| formula | space group | case | measured | method | remark | result |
|---|---|---|---|---|---|---|
| cubic Na2WO4 | - | - | refractive index = 1.679 (powder, at 589 nm, grain immersion) | PBE0 | of the electrons alone, at long wavelengths | refractive index 1.62; birefringence 0.000 |
| γ-CuBr | F-43m, no. 216 | - | C44 = 14.7 GPa | vdW-DF2 | - | elastic constant C33 41.1 GPa; elastic constant C44 13.6 GPa; elastic constant C66 13.6 GPa |
| elpasolite Cs2NaFeCl6 | - | - | ordered moment = 3.4 μB (for Fe, 1.5 K, neutron powder diffraction) | HSEsol | - | spin moment of Fe 4.10 μB |
| BaY2ZnO5 | Pnma | - | - | RPBE | - | electronic permittivity 4.49 |
| Rb2Zn3(SeO3)4 | P21/c, no. 14 | - | - | LDA | - | lattice constant a 14.083 Å; lattice constant b 6.644 Å; lattice constant c 14.469 Å; cell angle β 93.68 degrees |
| Rh2S3 | Pbcn | - | volume = 15.54 Å³/atom (diffraction) | r2SCAN+D4 | - | volume 15.6 Å³ per atom |
| Magnéli phase Ti4O7 | - | - | formation enthalpy = -3404.5 kJ/mol, or -3.2078 eV/atom (single crystal, 298.15 K, 3rd law equilibria) | SCAN | - | energy of formation -3.31 eV per atom |
| corundum-type Ti2O3 | R-3c | - | - | vdW-DF-cx | - | elastic constant C33 322 GPa; elastic constant C44 97.1 GPa; elastic constant C66 87.1 GPa |
| fluorite CaF2 | - | - | highest zone-centre phonon = 323 cm⁻¹ (fluorite, single crystal, 300 K, Raman spectroscopy) | rev-vdW-DF2 | without LO-TO splitting | top optical phonon 321 cm⁻¹ |
| La3LuSe6 | Pnnm | - | volume = 26.68 Å³/atom (193 K, diffraction) | r2SCAN+D4 | - | volume 27.1 Å³ per atom |
| LiClO4 | Pnma, no. 62 | - | - | PBE0 | - | calculated least direct gap 9.21 eV |
| Cr3B4 | Immm, no. 71 | - | formation enthalpy = -281.2 kJ/mol (orthorhombic, 298 K) | r2SCAN+D4 | - | energy of formation -0.42 eV per atom |
| Ba4Ge3S9Cl2 | P63, no. 173 | - | band gap = 2.91 eV (hexagonal) | r2SCAN0 | - | calculated least direct gap 4.94 eV |
| WOCl4 | I4, no. 79 | - | - | r²SCAN | the highest of several in any direction | LO phonon at Γ 922 cm⁻¹ |
| Be3Mn4Si3O12S | P-43n | - | - | LAK | - | isotropic shear modulus 50.5 GPa; isotropic Young's modulus 133 GPa; isotropic Poisson's ratio 0.321; elastic constant C11 179 GPa; elastic constant C12 96.4 GPa; elastic constant C13 96.4 GPa |
| Tl2CeP2S7 | P21/c, no. 14 | geometry: r2SCAN-rVV10 | - | B3LYP | - | calculated least direct gap 3.52 eV |
| thenardite-type Cd2SiO4 | - | - | - | r²SCAN | - | energy of formation -2.07 eV per atom |
| 9R-BaRuO3 | - | - | highest zone-centre phonon = 625 cm⁻¹ (9-layer polytype, single crystal, 300 K, Raman scattering) | LAK | without LO-TO splitting | top optical phonon 616 cm⁻¹ |
| α-MoSi2 | I4/mmm | - | volume = 13.42 Å³/atom (diffraction) | AM05 | - | volume 13.2 Å³ per atom |
| Bi6Cu3S10I | Pnma | on the r2SCAN structure | - | r2SCANh | - | calculated least direct gap 1.32 eV |
| rocksalt CdO | - | structure from r2SCAN relaxation | formation enthalpy = -61.7 kcal/mol, or -1.34 eV/atom (monteponite, 298 K) | RPA | - | energy of formation -1.26 eV per atom |
| Mn2ZnAs2 | P-3m1, no. 164 | - | volume = 19.13 Å³/atom (diffraction) | LDA | it relaxed far from the starting structure | volume 14.9 Å³ per atom |
| HoAu2 | I4/mmm, no. 139 | - | a = 3.677, c = 8.94 Å (MoSi2 type) | HSEsol | - | lattice constant a 3.659 Å; lattice constant c 8.888 Å |
| FeTe2O5Br | P21/c, no. 14 | - | ordered moment = 4.02 μB (single crystal, for Fe, amplitude of incommensurate modulated moment, combined 1.8 K and 5 K data, neutron diffraction) | LAK | - | spin moment of Fe 3.92 μB |